{"compound": "orthorhombic Nb2Si3As", "space_group": "Cmcm", "method": "r²SCAN", "density [g/cm³]": 6.12, "energy above competing phases [meV/atom]": 67, "cohesive energy [eV/atom]": 5.47, "states at Fermi level [per eV per atom]": 0.29}
{"compound": "trigonal Mn2MgO3", "space_group": "P-3m1", "system": "(01-13) face", "method": "r²SCAN+U", "surface energy [J/m²]": 1.04}
{"compound": "O1-cobalt dioxide", "space_group": "P-3m1", "method": "r²SCAN+U", "net moment [μB per atom]": 0.00}
{"compound": "monoclinic Ga16PdCa7Se16S16", "space_group": "P2", "method": "r²SCANh", "density [g/cm³]": 4.08, "energy above competing phases [meV/atom]": 41}
{"compound": "tetragonal SrTeSe2", "space_group": "P-421m", "method": "G₀W₀@r²SCAN (with r²SCAN's spin-orbit coupling added)", "theoretical least direct gap by G0W0 with spin-orbit coupling [eV]": 1.97, "theoretical excess of the least direct gap over the band gap by G0W0 with spin-orbit coupling [eV]": 0.10}
{"compound": "tetragonal Al2CdSiSb4", "space_group": "I-42m", "system": "H_i center", "method": "the study of a defect (r²SCAN+rVV10, against HSE06's band edges)", "defect's formation energy in mid-gap, under the growth that favours it [eV]": 1.57}
{"compound": "tetragonal TiVO7P", "space_group": "P4/n", "method": "HSE06", "theoretical least direct gap [eV]": 1.96, "density [g/cm³]": 2.95, "energy above competing phases [meV/atom]": 46}
{"compound": "monoclinic BiNdBa2O6", "space_group": "P21/c", "method": "HSE06", "remark": "4f levels left out", "theoretical least direct gap [eV]": 3.69}
{"compound": "triclinic PbAl3CdAs5", "space_group": "P1", "system": "start: r²SCAN", "method": "GW (G₀W₀@r²SCAN)", "theoretical band gap [eV]": 1.26}
{"compound": "hexagonal ordered Fe3Sb1.5As0.5", "space_group": "P63/m", "method": "r²SCAN", "net moment [μB per atom]": 1.57}
{"compound": "rock-salt scandium antimonide", "experiment": "volume = 25.14 Å³/atom (diffraction)", "method": "r²SCAN", "volume [Å³ per atom]": 25.5}
{"compound": "hexagonal Nb3ScO6", "space_group": "P6322", "system": "(0001) face", "method": "r²SCAN", "ionization potential [eV]": 2.31}
{"compound": "orthorhombic lithium tungstate", "space_group": "Pnma", "method": "r²SCAN", "density [g/cm³]": 5.25, "cohesive energy [eV/atom]": 5.55}
{"compound": "Be4TeSe3", "space_group": "Pmn21", "system": "face: (1 0 0), atoms: as cut", "method": "a search for surface states (r²SCAN)", "theoretical part of the gap that surface states fill [eV]": 0.81, "theoretical reach of filled surface states into the gap [eV]": 0.00, "theoretical reach of empty surface states into the gap [eV]": 0.81}
{"compound": "rhombohedral Be6Zn6CuGeS14", "space_group": "R3", "method": "r²SCANh", "theoretical band gap with spin-orbit coupling [eV]": 1.61, "density [g/cm³]": 3.51, "energy above competing phases [meV/atom]": 97}
{"compound": "triclinic copper metavanadate", "space_group": "P-1", "method": "r²SCAN+U", "energy of formation [eV per atom]": -1.99}
{"compound": "trigonal SnTiB2O3N2", "space_group": "P312", "method": "r²SCAN", "energy of formation [eV per atom]": -2.02}
{"compound": "orthorhombic WTaRu2O8", "space_group": "Imm2", "method": "r²SCAN", "largest atomic moment [μB]": 0.33, "magnetisation [T]": 0.09, "size of the spin polarisation at Fermi level [%]": 100, "lead of parallel spins over the best other order [meV per magnetic atom]": 13}
{"compound": "tetragonal W4Nb2Ta7NaSe2", "space_group": "P4/mmm", "method": "r²SCAN", "net moment [μB per atom]": 0.00}
{"compound": "CsAl3Sb2Te2", "space_group": "P42/mmc", "method": "r²SCAN+rVV10", "energy of formation [eV per atom]": -0.58}
{"compound": "triclinic TiBi11GdS5O30", "space_group": "P1", "method": "a learned potential, on a structure that the potential relaxed and DFT didn't", "volume by a learned potential, on a structure that it relaxed and DFT didn't [Å³ per atom]": 14.10, "formation energy by a learned potential, on a structure that it relaxed and DFT didn't [eV per atom]": -1.548, "energy above rivals by a learned potential, on a structure that it relaxed and DFT didn't [meV per atom]": 86}
{"compound": "monoclinic Re4Cr4Mo4Si23", "space_group": "C2", "method": "HSE06", "theoretical band gap [eV]": 0.84}
{"compound": "zinc-blende CdTe", "space_group": "F-43m", "system": "(110) surface", "method": "band alignment (HSE06, as a correction to r²SCAN+rVV10)", "limiting barrier from silicon by HSE06 [eV]": 0.18, "barrier for holes from silicon by HSE06 at the most stable face [eV]": 0.26, "barrier for electrons from silicon by HSE06 at the most stable face [eV]": 0.18}
{"compound": "orthorhombic ordered Ta0.5Nb0.5O2F", "space_group": "Pnma", "system": "start: r²SCAN", "method": "G₀W₀@r²SCAN", "least direct gap by G0W0 from r2SCAN [eV]": 4.54, "excess of the least direct gap over the band gap by G0W0 from r2SCAN [eV]": 0.00}
{"compound": "trigonal Be2SrBO4F", "space_group": "P31c", "method": "r²SCAN", "bulk modulus [GPa]": 165}
{"compound": "trirutile-type manganese antimonate", "system": "(110) face", "method": "r²SCAN", "surface energy [J/m²]": 0.84}
{"compound": "triclinic MoW3V2O17", "space_group": "P-1", "method": "r²SCAN", "volume [Å³ per atom]": 13.9}
{"compound": "tetragonal Sc5GeTe4", "space_group": "I4/m", "method": "r²SCAN+rVV10", "bulk modulus [GPa]": 69}
{"compound": "rhombohedral ordered GaGe0.5Si0.5Se", "space_group": "R-3m", "method": "r²SCAN+rVV10", "energy of formation [eV per atom]": -0.44}
{"compound": "orthorhombic MnV2Zr3Ge3", "space_group": "Pmmn", "system": "(001) face", "method": "r²SCAN", "surface energy [J/m²]": 1.90}
{"compound": "trigonal BSCl", "space_group": "P-3m1", "method": "optB86b-vdW", "density [g/cm³]": 2.60, "energy above competing phases [meV/atom]": 27}
{"compound": "trigonal In3AuRh", "space_group": "P3m1", "system": "(11-20) face, sites: 2", "method": "RPA, on RPBE's structures", "adsorption energy of CO in the RPA [eV]": -1.12}